First-principles data

Within PET-OMat-S (machine-learned potential), Hg3SSe2 in I-4m2 (using the Cd3SSe2 cell parameters) is found to have a lowest optical phonon at the zone centre (negative if imaginary) of 20.61 cm⁻¹. BaNiIn in P63/mmc was studied in HSE03, where its density of states within about 0.2 eV of the Fermi level equals 0.707 states/eV per atom. Rh3NiGa2 in P-3m1 (+1.5% shear deformation between [0001] and [11-20]) was studied in HISS, where its theoretical band gap equals 0.00 eV. Al4PBiSb2 in P-4m2 was studied in DFT (LDA), where its elastic constant C13 equals 45.29 GPa, its elastic constant C33 equals 85.27 GPa, its elastic constant C44 equals 38.37 GPa, its Poisson's ratio (Hill average) equals 0.280, its longitudinal speed of sound in a polycrystal equals 4.695 km/s and its transverse speed of sound in a polycrystal equals 2.595 km/s. Zr3WO8 in P1 was studied in PET-MAD-S 1.6 (machine-learned potential), where its elastic Debye temperature equals 526.0 K. NaCaLaBr6 in P3 was studied in PET-MAD-S 1.6 (machine-learned potential), where its formation energy equals -2.29 eV per atom. CS14 in R-3m (under 4.5 GPa) was studied in BEEF-vdW, where its volume equals 22.1 Å³ per atom. Experimentally, CS14 (R-3m) at ambient pressure has a volume of 25.30 Å³/atom (diffraction). Within PET-OMAD-S (machine-learned potential), KLiCdTe2 in I-4m2 is found to have a lowest optical phonon at the zone centre (negative if imaginary) of 58.82 cm⁻¹, a mean lattice thermal conductivity at 300 K of 0.637 W/(m K), a lattice thermal conductivity across the c axis at 300 K of 0.737 W/(m K), a lattice thermal conductivity along the c axis at 300 K of 0.438 W/(m K) and a mean lattice thermal conductivity at 300 K with a single isotope of each element of 0.646 W/(m K). YCuOS in R-3m was studied in MACE-MPA-0 (machine-learned potential), where its elastic constant C44 equals 34.77 GPa, its Poisson's ratio (Hill average) equals 0.300, its longitudinal speed of sound in a polycrystal equals 5.266 km/s, its transverse speed of sound in a polycrystal equals 2.812 km/s and its elastic Debye temperature equals 372.3 K. Within DFT-r2SCAN, KTiF2Br2 in P4/mmm is found to have a net magnetic moment of 0.17 μB per atom. Within r2SCAN-L, In4N3P in P3m1 is found to have a density of states within about 0.2 eV of the Fermi level of 0.083 states/eV per atom. Within mBJ, GaAlNP in Pmc21 (under 3 GPa) is found to have a theoretical smallest direct gap of 1.324 eV. Within DFT-PBEsol, ordered In0.5Ga0.25Al0.25Sb in I-4 (remark: without LO-TO splitting) is found to have a highest zone-center phonon frequency of 306 cm⁻¹. ZrNi5 in Cmmm was studied in DFT-PBEsol, where its theoretical band gap equals 0.00 eV. When ZrNi5 (AuBe5 type, F-43m) is measured, the band gap is 0 eV (a metal, no gap). 2H-NbSe2 in P63/mmc was studied in r2SCAN+D3(BJ), where its volume equals 22.3 Å³ per atom. In the lab, NbSe2 (P63/mmc) shows a volume of 21.44 Å³/atom (diffraction). Within MS-PBEl, CsRbAg2Te2 in P-3m1 is found to have a mean electron effective mass of 0.08 electron masses. SnPS3 in R-3 was studied in optB88-vdW, where its volume equals 24.7 Å³ per atom. In experiments on SnPS3 (P21/c), the volume is 22.66 Å³/atom (diffraction). Sr3MgAg2 in P4/mmm was studied in DFT-r2SCAN, where its density of states within about 0.2 eV of the Fermi level equals 0.874 states/eV per atom, its Drude plasma energy (mean over directions) equals 4.829 eV, its Drude plasma energy (in the basal plane) equals 4.972 eV, its Drude plasma energy (along c) equals 4.529 eV, its resistivity times mean free path, ρλ (mean over directions) equals 13.40 10⁻¹⁶ Ω m² and its resistivity times mean free path, ρλ (in the basal plane) equals 12.77 10⁻¹⁶ Ω m². Y2Zn6Ga in P-3m1 was studied in DFT (LDA), where its density of states within about 0.2 eV of the Fermi level equals 0.581 states/eV per atom. GaAl2P2As in P3m1 ((0001) plane strained biaxially by +0.75%) was studied in DFT-HSE06, where its theoretical band gap equals 2.17 eV. Within DD-PBE0, geikielite (MgTiO3) in R-3 (-3.6% uniaxial strain along [1-100], other dimensions held) is found to have a theoretical band gap of 5.75 eV. When unstrained MgTiO3 (geikielite, R-3) is measured, the band gap is 3.7 eV. AgZnVS2O2 in C2 was studied in PBEsol+DMFT, where its theoretical band gap equals 1.04 eV. Within rigid-ion Morse (force field), Zn2Ge3O8 in C2/m is found to have a volume of 10.4 Å³ per atom. When Zn2Ge3O8 (P4332) is measured, the volume is 10.65 Å³/atom (diffraction). SrLaGa4 in I-4m2 was studied in DFT-PBEsol, where its bulk modulus equals 61 GPa. ordered Sc0.25Ga0.25Al0.5N in P4mm (under 6 GPa) was studied in DFT-HSE06, where its theoretical smallest direct gap equals 1.850 eV. In2AlP3 in Imm2 was studied in DFT-PBEsol, where its volume equals 23.6 Å³ per atom. Within DFT-HSE06, K2GaScO4 in P2/m is found to have a formation energy of -2.27 eV per atom. Within GW (G₀W₀@r2SCAN), Cd5MgS5Se in P3m1 is found to have a theoretical band gap of 2.47 eV. Sr2Mn2OTe2F2 in I4/mmm was studied in vdW-DF2, where its largest spin moment on one atom equals 4.129 μB. KTaN2 in I-42d was studied in WC, where its hole mass (harmonic mean over directions) equals 0.941 m_e. HfRuSi in Pnma was studied in DFT-r2SCAN, where its bulk modulus equals 208 GPa. Within DFT-PBEsol, MnAl5 in P-62m ((0001) plane strained biaxially by +1%) is found to have an energy relative to the unstrained cell of 2.414 meV/atom and a mean in-plane stress, positive in tension of 2.652 GPa.